{"formula": "Mg3Cd2O5", "sg": "I4/mmm", "xc": "PET-OMAD-S (machine-learned potential)", "mean lattice thermal conductivity at 300 K [W/(m K)]": 5.259, "lattice thermal conductivity across the c axis at 300 K [W/(m K)]": 6.622, "mean lattice thermal conductivity at 300 K with a single isotope of each element [W/(m K)]": 5.327}
{"formula": "CdCN2", "sg": "R-3m", "xc": "DFT-r2SCAN", "mean lattice thermal conductivity at 300 K [W/(m K)]": 7.190, "lattice thermal conductivity across the c axis at 300 K [W/(m K)]": 6.278, "lattice thermal conductivity along the c axis at 300 K [W/(m K)]": 9.013, "mean lattice thermal conductivity at 300 K with a single isotope of each element [W/(m K)]": 7.252}
{"formula": "Cd3Se2Te", "sg": "I-4m2", "xc": "PET-OMat-S+D3(BJ) (machine-learned potential)", "mean lattice thermal conductivity at 300 K [W/(m K)]": 3.474, "lattice thermal conductivity across the c axis at 300 K [W/(m K)]": 3.887, "mean lattice thermal conductivity at 300 K with a single isotope of each element [W/(m K)]": 3.519}
{"formula": "ZrRu2Si", "sg": "Fm-3m", "xc": "PET-MAD-S 1.6 (machine-learned potential)", "mean lattice thermal conductivity at 300 K [W/(m K)]": 20.34, "mean lattice thermal conductivity at 300 K with a single isotope of each element [W/(m K)]": 22.88}
{"formula": "stannite copper cadmium tin selenide", "xc": "PET-OMat-S+D3(BJ) (machine-learned potential)", "mean lattice thermal conductivity at 300 K [W/(m K)]": 3.329, "lattice thermal conductivity across the c axis at 300 K [W/(m K)]": 3.615, "lattice thermal conductivity along the c axis at 300 K [W/(m K)]": 2.756, "mean lattice thermal conductivity at 300 K with a single isotope of each element [W/(m K)]": 3.360, "experiment": "thermal conductivity 1.01 W/(m K) (stannite, 298 K), thermal conductivity 1.01 W/(m K)"}
{"formula": "GeSiC2", "sg": "R3m", "xc": "PET-OMAD-S (machine-learned potential)", "mean lattice thermal conductivity at 300 K [W/(m K)]": 176.9, "lattice thermal conductivity across the c axis at 300 K [W/(m K)]": 204.1, "lattice thermal conductivity along the c axis at 300 K [W/(m K)]": 122.4, "mean lattice thermal conductivity at 300 K with a single isotope of each element [W/(m K)]": 237.4}
{"formula": "Al2PAs", "sg": "P-4m2", "xc": "PET-MAD-S 1.6+D3(BJ) (machine-learned potential)", "mean lattice thermal conductivity at 300 K [W/(m K)]": 68.47, "lattice thermal conductivity across the c axis at 300 K [W/(m K)]": 73.25, "lattice thermal conductivity along the c axis at 300 K [W/(m K)]": 58.91, "mean lattice thermal conductivity at 300 K with a single isotope of each element [W/(m K)]": 68.47}
{"formula": "LiSr2CuAs2", "sg": "P-6m2", "xc": "DFT-PBEsol", "remark": "doubtful: two programs disagree under PBEsol", "mean lattice thermal conductivity at 300 K [W/(m K)]": 3.614, "lattice thermal conductivity across the c axis at 300 K [W/(m K)]": 3.967, "lattice thermal conductivity along the c axis at 300 K [W/(m K)]": 2.910, "mean lattice thermal conductivity at 300 K with a single isotope of each element [W/(m K)]": 3.655}
{"formula": "BaSrCl4", "sg": "P4/mmm", "case": "superlattice with a 1 + 1 repeat", "xc": "PET-MAD-S 1.6 (machine-learned potential)", "mean lattice thermal conductivity at 300 K [W/(m K)]": 1.915, "lattice thermal conductivity across the c axis at 300 K [W/(m K)]": 2.064, "lattice thermal conductivity along the c axis at 300 K [W/(m K)]": 1.617, "mean lattice thermal conductivity at 300 K with a single isotope of each element [W/(m K)]": 1.927}
{"formula": "Sr2BN2Cl", "sg": "R-3m", "xc": "DFT-PBEsol", "remark": "doubtful: two programs disagree under PBEsol", "mean lattice thermal conductivity at 300 K [W/(m K)]": 4.931, "lattice thermal conductivity across the c axis at 300 K [W/(m K)]": 5.913, "lattice thermal conductivity along the c axis at 300 K [W/(m K)]": 2.966, "mean lattice thermal conductivity at 300 K with a single isotope of each element [W/(m K)]": 5.003}
{"formula": "InGa3N4", "sg": "P3m1", "xc": "PET-MAD-S 1.6 (machine-learned potential)", "mean lattice thermal conductivity at 300 K [W/(m K)]": 80.58, "lattice thermal conductivity across the c axis at 300 K [W/(m K)]": 94.54, "lattice thermal conductivity along the c axis at 300 K [W/(m K)]": 52.64, "mean lattice thermal conductivity at 300 K with a single isotope of each element [W/(m K)]": 90.43, "experiment": "In0.25Ga0.75N (alloy, P63mc): thermal conductivity 2.8 W/(m K) (film, 608 nm, 295 K, time-domain thermoreflectance)"}
{"formula": "Si2Ge3", "sg": "Imma", "xc": "PET-OMAD-S (machine-learned potential)", "mean lattice thermal conductivity at 300 K [W/(m K)]": 36.50, "mean lattice thermal conductivity at 300 K with a single isotope of each element [W/(m K)]": 41.93}
{"formula": "2H-YCuO2", "sg": "P63/mmc", "case": "biaxial ε∥ = +0.8%, (10-10) plane", "xc": "PET-OMat-S (machine-learned potential)", "mean lattice thermal conductivity at 300 K [W/(m K)]": 16.98, "lattice thermal conductivity across the c axis at 300 K [W/(m K)]": 14.33, "lattice thermal conductivity along the c axis at 300 K [W/(m K)]": 22.29, "mean lattice thermal conductivity at 300 K with a single isotope of each element [W/(m K)]": 17.11}
{"formula": "Al3BN3P", "sg": "P3m1", "xc": "PET-OMAD-S (machine-learned potential)", "mean lattice thermal conductivity at 300 K [W/(m K)]": 184.8, "lattice thermal conductivity across the c axis at 300 K [W/(m K)]": 216.2, "lattice thermal conductivity along the c axis at 300 K [W/(m K)]": 121.9, "mean lattice thermal conductivity at 300 K with a single isotope of each element [W/(m K)]": 187.1}
{"formula": "zinc-blende SiGe", "sg": "F-43m", "xc": "DFT-PBEsol", "mean lattice thermal conductivity at 300 K [W/(m K)]": 115.5, "mean lattice thermal conductivity at 300 K with a single isotope of each element [W/(m K)]": 159.4}
{"formula": "PbGe4", "sg": "R3m", "xc": "DFT-r2SCAN", "remark": "doubtful; metallic, and in good metals electrons carry most of the heat; the lattice part leaves out scattering by electrons, so may be too high", "mean lattice thermal conductivity at 300 K [W/(m K)]": 9.415, "lattice thermal conductivity along the c axis at 300 K [W/(m K)]": 4.026, "mean lattice thermal conductivity at 300 K with a single isotope of each element [W/(m K)]": 10.04}
{"formula": "β-tellurium trioxide", "case": "+1.5% [0001] uniaxial strain", "xc": "PET-OMAD-S (machine-learned potential)", "mean lattice thermal conductivity at 300 K [W/(m K)]": 42.43, "lattice thermal conductivity across the c axis at 300 K [W/(m K)]": 36.45, "lattice thermal conductivity along the c axis at 300 K [W/(m K)]": 54.38, "mean lattice thermal conductivity at 300 K with a single isotope of each element [W/(m K)]": 44.17}
{"formula": "ScAuO2", "sg": "P63/mmc", "case": "biaxial ε∥ = -0.5%, (0001) plane", "xc": "PET-OMat-S (machine-learned potential)", "mean lattice thermal conductivity at 300 K [W/(m K)]": 14.89, "lattice thermal conductivity across the c axis at 300 K [W/(m K)]": 12.34, "lattice thermal conductivity along the c axis at 300 K [W/(m K)]": 20.01, "mean lattice thermal conductivity at 300 K with a single isotope of each element [W/(m K)]": 14.90}
{"formula": "Ga3PSb2", "sg": "I-4m2", "case": "pressurized to 1 GPa", "xc": "PET-OMat-S (machine-learned potential)", "mean lattice thermal conductivity at 300 K [W/(m K)]": 14.55, "lattice thermal conductivity across the c axis at 300 K [W/(m K)]": 15.86, "mean lattice thermal conductivity at 300 K with a single isotope of each element [W/(m K)]": 14.82}
{"formula": "Al6P5As", "sg": "C222", "case": "+2.4% uniaxial strain along [010]", "xc": "PET-MAD-S 1.6 (machine-learned potential)", "mean lattice thermal conductivity at 300 K [W/(m K)]": 49.85, "mean lattice thermal conductivity at 300 K with a single isotope of each element [W/(m K)]": 49.85}
{"formula": "MgBeO2", "sg": "Pmc21", "xc": "DFT-r2SCAN", "mean lattice thermal conductivity at 300 K [W/(m K)]": 23.24, "mean lattice thermal conductivity at 300 K with a single isotope of each element [W/(m K)]": 23.63}
{"formula": "In3GaN4", "sg": "I-42m", "xc": "PET-OMat-S (machine-learned potential)", "mean lattice thermal conductivity at 300 K [W/(m K)]": 57.97, "lattice thermal conductivity across the c axis at 300 K [W/(m K)]": 59.35, "lattice thermal conductivity along the c axis at 300 K [W/(m K)]": 55.20, "mean lattice thermal conductivity at 300 K with a single isotope of each element [W/(m K)]": 59.17}
{"formula": "4H-silicon carbide", "case": "pressurized to 10 GPa", "xc": "PET-OMAD-S (machine-learned potential)", "mean lattice thermal conductivity at 300 K [W/(m K)]": 569.6, "lattice thermal conductivity across the c axis at 300 K [W/(m K)]": 616.3, "lattice thermal conductivity along the c axis at 300 K [W/(m K)]": 476.4, "mean lattice thermal conductivity at 300 K with a single isotope of each element [W/(m K)]": 652.4, "experiment": "SiC (4H, P63mc): thermal conductivity 4.9 W/(cm K) (very high purity, lightly n-type); SiC (4H, P63mc) at ambient pressure: thermal conductivity 471 W/(m K) (single crystal, in the basal plane, 300 K, semi-insulating), thermal conductivity 345 W/(m K) (single crystal, along c, 300 K, semi-insulating)"}
{"formula": "PbGe2", "sg": "P-3m1", "xc": "DFT-r2SCAN", "remark": "doubtful; metallic, and in good metals electrons carry most of the heat; the lattice part leaves out scattering by electrons, so may be too high", "mean lattice thermal conductivity at 300 K [W/(m K)]": 8.566, "lattice thermal conductivity across the c axis at 300 K [W/(m K)]": 9.327, "mean lattice thermal conductivity at 300 K with a single isotope of each element [W/(m K)]": 8.773}
{"formula": "MgZnSi2N4", "sg": "I-4", "xc": "PET-OMAD-S+D3(BJ) (machine-learned potential)", "mean lattice thermal conductivity at 300 K [W/(m K)]": 38.62, "lattice thermal conductivity across the c axis at 300 K [W/(m K)]": 39.69, "lattice thermal conductivity along the c axis at 300 K [W/(m K)]": 36.49, "mean lattice thermal conductivity at 300 K with a single isotope of each element [W/(m K)]": 41.29}
{"formula": "titanium orthosilicate", "sg": "Cmmm", "xc": "DFT-PBEsol", "remark": "doubtful: two programs disagree under PBEsol", "mean lattice thermal conductivity at 300 K [W/(m K)]": 25.16, "mean lattice thermal conductivity at 300 K with a single isotope of each element [W/(m K)]": 25.37}
{"formula": "SnSi3O8", "sg": "C2/m", "xc": "PET-OMAD-S (machine-learned potential)", "mean lattice thermal conductivity at 300 K [W/(m K)]": 18.23, "mean lattice thermal conductivity at 300 K with a single isotope of each element [W/(m K)]": 18.75}
{"formula": "selenium trioxide", "sg": "R-3c", "xc": "DFT-PBEsol", "mean lattice thermal conductivity at 300 K [W/(m K)]": 30.15, "lattice thermal conductivity across the c axis at 300 K [W/(m K)]": 24.80, "lattice thermal conductivity along the c axis at 300 K [W/(m K)]": 40.85, "mean lattice thermal conductivity at 300 K with a single isotope of each element [W/(m K)]": 30.83}
{"formula": "Sr2GeO4", "sg": "I4/mmm", "case": "+1.5% biaxial strain in the (001) plane", "xc": "PET-MAD-S 1.6 (machine-learned potential)", "mean lattice thermal conductivity at 300 K [W/(m K)]": 7.476, "lattice thermal conductivity across the c axis at 300 K [W/(m K)]": 7.769, "lattice thermal conductivity along the c axis at 300 K [W/(m K)]": 6.890, "mean lattice thermal conductivity at 300 K with a single isotope of each element [W/(m K)]": 7.514}
{"formula": "ScAlN2", "sg": "R-3m", "case": "-0.8% [11-20] uniaxial strain", "xc": "PET-OMAD-S (machine-learned potential)", "mean lattice thermal conductivity at 300 K [W/(m K)]": 24.86, "lattice thermal conductivity across the c axis at 300 K [W/(m K)]": 25.39, "lattice thermal conductivity along the c axis at 300 K [W/(m K)]": 23.80, "mean lattice thermal conductivity at 300 K with a single isotope of each element [W/(m K)]": 24.86}
{"formula": "CuAu-I GaAlAs2", "case": "biaxial ε∥ = -1.5%, (100) plane", "xc": "PET-OMat-S (machine-learned potential)", "mean lattice thermal conductivity at 300 K [W/(m K)]": 35.57, "lattice thermal conductivity across the c axis at 300 K [W/(m K)]": 36.57, "lattice thermal conductivity along the c axis at 300 K [W/(m K)]": 33.58, "mean lattice thermal conductivity at 300 K with a single isotope of each element [W/(m K)]": 36.07, "experiment": "unstrained Al0.5Ga0.5As (alloy, F-43m): thermal conductivity 11 W/(m K) (alloy)"}
{"formula": "B3 beryllium telluride", "case": "-1% [001] uniaxial strain", "xc": "PET-MAD-S 1.6 (machine-learned potential)", "mean lattice thermal conductivity at 300 K [W/(m K)]": 75.99, "lattice thermal conductivity across the c axis at 300 K [W/(m K)]": 76.50, "lattice thermal conductivity along the c axis at 300 K [W/(m K)]": 74.95, "mean lattice thermal conductivity at 300 K with a single isotope of each element [W/(m K)]": 128.7}